DFT results

FK2NaO (space group P4/nmm); DFT-r2SCAN; calculated density: 2.55 g/cc; formation energy ΔEcp relative to the most competing phases: 35 meV atom⁻¹; cohesive energy of the solid: 3.19 eV per atom
β-K2Te2 (space group P63/mmc); r2SCAN+rVV10; V/N: 40.6 Å³/atom [lab value: volume 42.70 Å³/atom (diffraction)]
CsTaCl6 (space group F-43m), start: r²SCAN; GW (G0W0 from r2SCAN); calculated electronic band gap: 5.62 eV
CrO(OH)2 (space group P1); DFT-r2SCAN; formation energy from the elements: -1.53 eV per atom
Tl2MgO4 (space group Fd-3m); DFT-HSE06; calculated lowest direct bandgap: 1.76 eV; calculated density: 8.51 g/cc
Ga2Rh3V (space group P-3m1); DFT-PBE; magnetic moment per atom: 0.28 μB/atom
K2NiF4-type F4Rb2Zn; DFT-r2SCAN; calculated density: 4.44 g/cc; formation energy ΔEcp relative to the most competing phases: -12 meV atom⁻¹; cohesive energy of the solid: 3.78 eV per atom
Cl3TlV (space group P63/mmc); r2SCAN+U+rVV10; calculated density: 4.93 g/cc; formation energy ΔEcp relative to the most competing phases: -17 meV atom⁻¹
O8RbS2Sc (space group P-3); DFT-PBE; magnetic moment per atom: 0.00 μB/atom
LiOH·2H2O (space group P4mm); r2SCAN+D4; calculated density: 1.34 g/cc
F5FeKRb2 (space group Pmm2); r2SCAN+U; magnetic moment per atom: 0.00 μB/atom
CoTi2 (space group I4/mcm); DFT-r2SCAN; V/N: 14.7 Å³/atom [lab value: CoTi2 (Fd-3m): volume 12.70 Å³/atom (diffraction)]